When Ba2LaBiO6 (monoclinic double perovskite, C2/m) is measured, the optical gap is 1.77 eV (powder, diffuse reflectance). HSE06 gives Ba2LaBiO6 (Fm-3m) a calculated bandgap energy of 3.8 eV.
r2SCAN gives Cs₂Cu₂F₉ (P4/mmm, tetragonal) a calculated bandgap energy of 1.1 eV.
r2SCAN+U predicts that perovskite TlCoF₃ has a calculated bandgap energy of 3.8 eV.
r2SCAN predicts that Y₆Rh₃Si₅ (Cm, monoclinic) has a calculated bandgap energy of 0.0 eV.
r2SCAN predicts that Np₂Zr₃Si₄ (P6₃/mcm, hexagonal) has a calculated bandgap energy of 0.0 eV.
In experiments on InP (P63mc), the band gap is 1.42 eV (nanostructure, 300 K, photoluminescence). HSE06 predicts that wurtzite InP (P63mc) has a calculated bandgap energy of 1.5 eV.
r2SCAN gives FePdPt (Imm2, orthorhombic) a calculated bandgap energy of 0.0 eV.
HSE06 gives Cs₂AuBi (P3̄m1, trigonal) a calculated bandgap energy of 0.0 eV.
HSE06 predicts that HfSn₂O₆ (P4₂/mnm, tetragonal) has a calculated bandgap energy of 4.2 eV.
r2SCAN predicts that Li2PdF4 (P21/c) has a calculated bandgap energy of 2.1 eV.
r2SCAN+U gives MnHPO3 (R-3) a calculated bandgap energy of 4.8 eV.
r2SCAN+U gives magnesium fluorotitanate (R3̄, rhombohedral) a calculated bandgap energy of 5.4 eV.
HSE06 gives chalcopyrite NaPN₂ a calculated bandgap energy of 6.2 eV.
PBE gives CuMnSeI (P4/nmm, tetragonal) a calculated bandgap energy of 0.5 eV.
LAK predicts that rubidium monophosphide (P2₁2₁2₁, orthorhombic) has a calculated bandgap energy of 1.4 eV.
r2SCAN+U+rVV10 predicts that V2O3F (Pca21) has a calculated bandgap energy of 0.4 eV.
GW (G₀W₀@r2SCAN) predicts that BaZr(BO3)2 (R-3m) (start: r²SCAN) has a calculated bandgap energy of 6.7 eV.
r2SCAN+U gives Mn₃Ti₃O₈ (P2₁/c, monoclinic) a calculated bandgap energy of 1.1 eV.
HSE06 gives PdSCl (C2/m, monoclinic) a calculated bandgap energy of 1.6 eV.
HSE06 gives IrPTe (P2₁3, cubic) a calculated bandgap energy of 1.6 eV.
DD-r2SCANH with spin-orbit coupling predicts that Na₄LiAu₃O₄ (Cm, monoclinic) has a calculated bandgap energy of 3.4 eV.
r2SCAN gives Hf₂N₂Se (P3̄m1, trigonal) a calculated bandgap energy of 0.9 eV.
HSE06 predicts that Rb₂PdI₅Br (I4mm, tetragonal) has a calculated bandgap energy of 0.3 eV.
Measurements on PbSnS3 (Pnma) find a band gap of 1.05 eV (orthorhombic). HSE06 predicts that PbSnS₃ (Pnma, orthorhombic) has a calculated bandgap energy of 1.6 eV.
GW (G₀W₀@r2SCAN) predicts that Cs₂CuSb (Cmcm, orthorhombic) (start: r²SCAN) has a calculated bandgap energy of 2.0 eV.
r2SCAN predicts that LiAlP₂S₆ (P312, trigonal) has a calculated bandgap energy of 2.5 eV.
r2SCAN predicts that K₂NaSn₃Bi₃ (P6₃mc, hexagonal) (spin polarization neglected) has a calculated bandgap energy of 0.1 eV.
HSE06 gives Ba4Cd3O4S3 (P63mc) a calculated bandgap energy of 3.1 eV.
r2SCAN+rVV10 predicts that LiNbN2 (I41md) has a calculated bandgap energy of 1.3 eV.
r2SCAN predicts that Co₂Ni₃Zn₅ (C222₁, orthorhombic) has a calculated bandgap energy of 0.0 eV.
HSE06 with spin-orbit coupling predicts that Li₂BaPbF₆ (Fm3̄m, cubic) has a calculated bandgap energy of 5.8 eV.
r2SCAN+rVV10 predicts that Cu₄SiS₄ (P4̄3m, cubic) has a calculated bandgap energy of 0.0 eV.